tetragonal BeCu2PbTe4 (space group I-4)
functional: HLE17
density of states within about 0.2 eV of the Fermi energy: 0.260 states/eV per atom

Heusler AlRu2Ta
functional: RPA@r2SCAN
heat of formation: -0.77 eV atom⁻¹

Na2InBiCl6 (space group R3)
functional: DFT-r2SCAN
lowest zone-center optical phonon frequency (negative if imaginary): 44.94 1/cm
relative permittivity εr (electronic contribution, averaged over directions): 3.441
directionally averaged long-wavelength refractive index: 1.855
linear birefringence (e-ray index minus o-ray index): 0.006

orthorhombic Al4Nb3TaV4 (space group Pmm2), +1% biaxial strain in the (001) plane, other dimensions held
functional: DFT-r2SCAN
density of states within about 0.4 eV of the Fermi energy: 0.828 states/eV per atom
strain energy per atom: 3.849 meV atom⁻¹
average in-plane stress (tensile positive): 3.862 GPa

monoclinic CGe4Si3 (space group Pm), -1.2% biaxial strain in the (100) plane
functional: SG4
average volume per atom: 18.0 Å3/atom

tetragonal Cu2MgTe4Zr (space group I-42m)
functional: DFT-PBEsol
heat of formation: -0.37 eV atom⁻¹

triclinic Br7ClMo2O2 (space group P1)
functional: SevenNet-0+D3(BJ) (machine-learned potential)
remark: doubtful
ΔE_mix vs. I4 MoOCl4 and I4 MoOBr4: -1.351 meV atom⁻¹

rhombohedral InSb2Sn (space group R-3m)
functional: PET-OMat-S (machine-learned potential)
remark: without LO-TO splitting
top zone-centre optical mode: 108 1/cm

triclinic Cd4Mg2SSe3Te2 (space group P1)
functional: DFT-r2SCAN
compression modulus: 48 GPa

rhombohedral BaPdZn2 (space group R3m)
functional: PET-OMAD-S (machine-learned potential)
remark: without LO-TO splitting
top zone-centre optical mode: 201 1/cm

eta-AuSn4 (space group Ccce), -1.5% uniaxial strain along [100]
functional: DFT-PBEsol
lowest zone-center optical phonon frequency (negative if imaginary): 32.76 1/cm

K2SnHfSe4 (space group P2/m)
functional: DFT-r2SCAN
average volume per atom: 28.2 Å3/atom

tetragonal Cd4SSe2Te (space group P-4m2)
functional: PET-MAD-S 1.6 (machine-learned potential)
elastic stiffness constant C44: 22.88 GPa
Poisson's ratio (Hill): 0.346
polycrystalline longitudinal sound velocity: 3.566 km/s
polycrystalline transverse sound velocity: 1.728 km/s
Debye temperature ΘD from the average sound velocity: 187.4 K

orthorhombic BrS (space group Aea2)
functional: rVV10
remark: doubtful: it relaxed to a cell whose proportions differ from the given one's by over 8%
lowest zone-center optical phonon frequency (negative if imaginary): 29.01 1/cm

trigonal AlF9Sc2 (space group P-3m1), -2.4% biaxial strain in the (0001) plane
functional: DFT-r2SCAN
lowest zone-center optical phonon frequency (negative if imaginary): -47.23 1/cm
relative permittivity εr (electronic contribution, averaged over directions): 2.051
directionally averaged long-wavelength refractive index: 1.432
linear birefringence (e-ray index minus o-ray index): 0.021

rhombohedral Ag3AuSeTe (space group R3)
functional: DFT-HSE06
lattice parameter a: 7.613 Å
unit cell dimension c: 8.740 Å
density ρ: 8.258 g/cm³
mean distance to the closest neighbouring atom: 2.637 Å
d_min(Ag–first shell): 2.754 Å
largest Ag–ligand distance in the first coordination shell: 3.078 Å

orthorhombic CuO3Si (space group Pmma), -1.5% uniaxial strain along [010]
functional: r2SCAN+D3(BJ)
remark: not the ground state
computed E_gap: 1.35 eV
measured: unstrained CuO3Si (dehydrated dioptase, R-3): band gap 3.52 eV (powder, 300 K, UV-VIS reflectance)

monoclinic CdK2O4Pb (space group P2/m)
functional: DFT-PBEsol
compression modulus: 82 GPa

orthorhombic O4TaY (space group Cmc2_1)
functional: DFT-PBEsol
compression modulus: 108 GPa

trigonal C4HfSiTi2 (space group P3m1)
functional: HISS+SOC
computed E_gap: 1.64 eV

tetragonal As2Ba2MnO2Zn2 (space group I4/mmm), -1% biaxial strain in the (001) plane
functional: PBEsol+SOC
computed E_gap: 0.00 eV

tetragonal Mg4NiRh (space group I422)
functional: optB86b-vdW
heat of formation: -0.27 eV atom⁻¹

A15 Ti3Ir (space group Pm-3n), +2.4% biaxial strain in the (001) plane
functional: SevenNet-l3i5 (machine-learned potential)
lowest zone-center optical phonon frequency (negative if imaginary): 81.70 1/cm

tetragonal AgMgSn2Sr (space group I-4m2), -1.5% uniaxial strain along [001]
functional: DFT-PBEsol
density of states within about 0.2 eV of the Fermi energy: 0.221 states/eV per atom
strain energy per atom: 1.540 meV atom⁻¹
uniaxial stress (+ tensile, − compressive): -1.215 GPa